Simulation summary

crystal	symmetry	system	functional	remark	result	measured
(11-20)-oriented V$_4$InAlC$_2$ surface	P-6m2	7.3 Å film	HSE06	doubtful: it includes the strain energy of another functional's geometry	surface energy σ 2.60 J/m^2	-
(10-10)-oriented LuIrSn surface	P-62m	19.3 Å film	BEEF-vdW	doubtful: it includes the strain energy of another functional's geometry	surface energy σ 1.37 J/m^2	-
Hf$_2$Si	I4/mcm	copper at the hafnium position ($\mathrm{Cu_{Hf}}$), 1 in 16	PBEsol	-	ΔE$_{sub}$ 2.58 eV	-
Pb3SnS4	P-1	neutral Pb-on-Sn antisite, 32-atom cell, from the pure elements	HSE06	-	energy of formation -0.46 eV	-
Sr$_2$Rh$_3$AgSb$_4$	P-4m2	neutral rhodium antisite on the antimony site ($\mathrm{Rh_{Sb}}$) (site 2 of 3), 30-atom cell, from the pure elements	r2SCAN+SOC	doubtful: it includes the strain energy of another functional's geometry	energy of formation 1.41 eV	-
γ-InSe	-	sheet, 1 layer	LDA	-	electron affinity (EA) 4.67 eV	InSe (layered, R3m): electron affinity = 4.45 eV (few layers)
TiRh$_3$In$_2$	Cmmm	-	r2SCAN	-	density of states within about 0.4 eV of the Fermi energy 0.461 states/eV per atom	-
Fe$_3$Pd$_4$Ni	C2/m	cobalt at the palladium position ($\mathrm{Co_{Pd}}$), 1 in 16	PBEsol	-	density of states within about 0.4 eV of the Fermi energy 0.839 states/eV per atom; DOS spin polarization near E$_F$ -56.46 %; M$_{tot}$ per cell 44.95 μB; largest atomic spin magnetic moment 3.146 μB	-
La$_2$Pd$_4$AuAl$_3$	P-4m2	neutral gold antisite on the aluminum site ($\mathrm{Au_{Al}}$) (5-fold site), 40-atom cell	MS-B86bl	-	density of states within about 0.4 eV of the Fermi energy 0.584 states/eV per atom	-
cubic double perovskite Sr$_2$AlNbO$_6$	-	sodium at the strontium position ($\mathrm{Na_{Sr}}$), 25% Na	r2SCAN+rVV10	-	theoretical maximum gap around the Fermi energy 3.595 eV; theoretical energy gap between occupied and unoccupied states 0.000 eV	-
Pt$_3$Zn$_2$	-	(0001) film, about 11 Å thick ({111} on the underlying cubic axes), with Rh for the outermost Pt	HSE06	-	density of states within about 0.2 eV of the Fermi energy 0.373 states/eV per atom	-
(100)-oriented Ti$_2$Ta$_5$ surface	I4/mmm	6.5 Å film	PBEsol	-	theoretical E$_g$ 0.00 eV	-